First-principles data

Stillinger-Weber (force field) gives rhombohedral ordered CdS$_{0.25}$Se$_{0.75}$ in R3m, No. 160 (+1% (0001) biaxial strain) an energy relative to the unstrained structure of 1.972 meV/atom and a mean in-plane stress σ$_{∥}$ (positive = tensile) of 1.157 GPa.
DFT-LDA predicts that orthorhombic MgZn$_{4}$SeTe$_{4}$ in Imm2, No. 44 has a hole conductivity effective mass (directional harmonic mean) of 0.231 m0.
r2SCAN-L predicts that tetragonal YCdCu in I4mm, No. 107 (constrained to the YAgCu lattice) has a theoretical energy gap of 0.0 eV.
r²SCAN gives tetragonal Hg$_{6}$S$_{3}$Se$_{2}$Te in P$\bar{4}$m2, No. 115 a crystallographic density D$_{x}$ of 7.649 g/cm³, a mean nearest-neighbour distance of 2.621 angstrom, a cell parameter a of 4.340 angstrom, a lattice parameter c of 18.27 angstrom and a mean distance d$_{avg}$ of the 4 nearest atoms from the Hg site of 2.653 angstrom.
HSE predicts that rhombohedral Li$_{2}$TiTeO$_{6}$ in R3, No. 146 has a theoretical energy gap of 4.6 eV. In the lab, Li2TiTeO6 (Pnn2) shows a band gap of 3.67 eV.
HSE predicts that rhombohedral Hf$_{2}$W$_{3}$ in R$\bar{3}$m, No. 166 has a K$_{0}$ of 205 GPa.
GGA-PBEsol gives Li2CrOBr5 in Cm (remark: doubtful) a hole conductivity effective mass (directional harmonic mean) of 1.692 m0.
rVV10 predicts that rhombohedral InSbGeTe$_{4}$ in R3m, No. 160 (+2% (0001) biaxial strain) (remark: without LO-TO splitting) has a highest Γ-point phonon frequency of 150 cm^-1.